Simulation summary

PtTaTe4 (P2/m) was studied in rev-vdW-DF2, where its atomic volume equals 27.2 Å^3/atom.

GeO4W (P4/mmm) was studied in PBEsol, where its atomic volume equals 9.6 Å^3/atom.

Within HSE06, Ag7F31Zr6 (R-3) (uniaxially strained by +0.5% along [11-20]) is found to have an atomic volume of 12.8 Å^3/atom. In experiments on unstrained Ag7F31Zr6 (R-3), the volume is 12.61 Å³/atom (diffraction).

Within PET-OMat-S (machine-learned potential), Pt2SnY (P63/mmc) is found to have an atomic volume of 20.5 Å^3/atom.

N3PPt2 (P21) was studied in PBEsol, where its atomic volume equals 10.8 Å^3/atom.

Ge2InTe3 (Immm) (+1.5% (001) biaxial strain) was studied in r2SCAN, where its atomic volume equals 28.4 Å^3/atom.

Within rVV10, C12H12CrO6 (R3) (pressurized to 0.5 GPa) is found to have an atomic volume of 9.4 Å^3/atom. Measurements on C12H12CrO6 (R3) at ambient pressure find a volume of 10.30 Å³/atom (293 K, diffraction).

Within PBEsol, Ag2MgOSe3Si (Cm) is found to have an atomic volume of 21.0 Å^3/atom.

C7H3BrN4 (P21) (pressurized to 1.5 GPa) was studied in rVV10 (remark: doubtful: the cell isn't fully relaxed), where its atomic volume equals 11.3 Å^3/atom.

anti-rutile NTi2 was studied in r2SCAN, where its atomic volume equals 12.3 Å^3/atom. When it is measured, the volume is 12.37 Å³/atom (diffraction).

C2HgN2 (I-42d) was studied in r2SCAN+D3(BJ), where its atomic volume equals 19.9 Å^3/atom. As measured, C2HgN2 (I-42d) has a volume of 20.90 Å³/atom (diffraction).

Within PET-OMat-S (machine-learned potential), C2CrN2Nb3 (P3m1) is found to have an atomic volume of 10.5 Å^3/atom.

CrMnV4 (P4/mmm) was studied in PBEsol, where its atomic volume equals 12.2 Å^3/atom.

C17H22B10 (P-1) (pressurized to 6 GPa) was studied in r2SCAN+D3(BJ), where its atomic volume equals 7.3 Å^3/atom. In the lab, C17H22B10 (P-1) at ambient pressure shows a volume of 9.63 Å³/atom (293 K, diffraction).

Within r2SCAN, Ag2K2S4Ti (P1) is found to have an atomic volume of 25.3 Å^3/atom.

Within HSE06, AsGa4PSb2 (Amm2) is found to have an atomic volume of 25.1 Å^3/atom.